Simulation summary

* β-TiPt: optB88-vdW volume per atom 16.0 Å³ per atom [measured: volume = 16.26 Å³/atom (diffraction)]
* fcc Fe: DFT (r2SCAN) (remark: not the ground state; doubtful) volume per atom 12.2 Å³ per atom [measured: volume = 11.89 Å³/atom (diffraction)]
* rhombohedral TiSiC2 in R3m: DFT (PBE) volume per atom 11.8 Å³ per atom
* K6TaNbO16 in C2: MACE-MPA-0 (machine-learned potential) volume per atom 16.4 Å³ per atom